Computed values

Compound; Symmetry; Case; Theory; Remark; Result; expt.
aluminium nitride; -; (10-10)-cut slab, about 8 Å thick; PBEsol; -; "lattice parameter a 3.114 Å; b lattice parameter 4.984 Å; nearest-neighbor distance averaged over all atoms 1.823 Å; z_max − z_min of the atomic positions 6.205 Å"; -
AlGaO3; R3c, No. 161; -; PBE; -; "lattice parameter a 4.939 Å; c 13.35 Å; mass per unit volume 5.112 g/cm³; nearest-neighbor distance averaged over all atoms 1.902 Å; minimum atomic pair distance r_min 1.894 Å"; -
sodium tetrathioarsenate; P-421c, No. 114; -; PBE; -; "lattice parameter a 7.098 Å; c 7.210 Å; mass per unit volume 2.489 g/cm³; nearest-neighbor distance averaged over all atoms 2.465 Å; minimum atomic pair distance r_min 2.204 Å"; a = 7.041, c = 7.142 Å (298 K, powder XRD)
Fe5Mn; P-3m1, No. 164; chromium on the iron site (next to 6 Fe and 2 Mn), 20% Cr; PBEsol; doubtful; "lattice parameter a 3.979 Å; c 4.810 Å; mean dopant-site bond length (CN = 8) 2.432 Å; ΔV_atom/V_atom 0.756 %"; -